Simulation summary

compound  space group  system  functional  result  measured
Cs2CaZn2S4  C2/m, no. 12  -  HSE06  theoretical smallest direct gap 3.590 eV  -
Cu2TiF6  P-31m, no. 162  -  PBEsol  lowest optical phonon at the zone centre (negative if imaginary) 57.72 cm⁻¹  -
Fe3MnNi12  P4/mmm, no. 123  -  PET-OMat-S (machine-learned potential)  shear modulus (Hill average) 94.22 GPa; Young's modulus (Hill average) 237.8 GPa; elastic constant C11 241.1 GPa; elastic constant C12 128.2 GPa; elastic constant C13 129.5 GPa; elastic constant C33 241.1 GPa  -
strontium pyrotantalate  Cmc2_1, no. 36  +2% biaxial strain in the (001) plane  PBEsol  volume 14 Å³ per atom  unstrained Sr2Ta2O7 (Cmc21): volume = 13.84 Å³/atom (diffraction)
Ti3VCrN5  R3m, no. 160  -1% biaxial strain in the (0001) plane  PBEsol  volume 9 Å³ per atom  -
Cd3Zn3S2Te4  Pm  -  r2SCAN  mean distance from the Zn site to its 4 nearest neighbours 2.568 Å  -
carbon ditelluride  Pbcn, no. 60  at 1 GPa  MS1  hole mass (harmonic mean over directions) 0.270 m_e  -
NbMoC2  P-6m2, no. 187  -  RPA@r2SCAN  energy relative to the P-62m order -5.719 meV/atom  -
LaMnPtGe2  I-4m2, no. 119  -  r2SCAN  volume 19 Å³ per atom  -
MgPd5Al4  P4/mmm, no. 123  -3% biaxial strain in the (100) plane, other dimensions held  HSE06  theoretical band gap 0.0 eV  -
ZrNiGa  P63/mmc  -  PET-OMat-S (machine-learned potential)  elastic constant C44 49.94 GPa; Poisson's ratio (Hill average) 0.347; longitudinal speed of sound in a polycrystal 4.904 km/s; transverse speed of sound in a polycrystal 2.371 km/s; elastic Debye temperature 314.6 K  -
Sc2FeAl4Sn2  I4/mmm, no. 139  -  MACE-MPA-0 (machine-learned potential)  formation energy -0.4 eV per atom  -
HfNbCGe  P-3m1, no. 164  +2.4% biaxial strain in the (11-20) plane  r2SCAN  strain normal to the (11-20) plane -1.888 %  -
AlGaO3  C2/c  -1.6% biaxial strain in the (001) plane  r2SCAN  mean electron effective mass 0.36 electron masses  -
BaAg2O2  I4_1/amd, no. 141  -  WC  hole mass (harmonic mean over directions) 0.574 m_e  -
Ag8Ge  I4/mmm  -  GFN1-xTB (tight binding)  volume 19 Å³ per atom  -